Computed values

- RhO2 (P42/mnm): DFT-r2SCAN zero point swelling 0.74 % of volume, volume at 300 K 10.49 Å³/atom, density at 300 K 7.12 g/cm³, static bulk modulus 250 GPa, bulk modulus at 0 K 244 GPa, bulk modulus at 300 K 242 GPa; vs measured: density 7.2 g/cm³ (tetragonal, 298 K)
- CoSn2 (I4/mcm): DFT-r2SCAN zero point swelling 0.49 % of volume, volume at 300 K 18.44 Å³/atom, density at 300 K 8.89 g/cm³, static bulk modulus 102 GPa, bulk modulus at 0 K 100 GPa, bulk modulus at 300 K 93 GPa; vs measured: volume 18.42 Å³/atom (diffraction)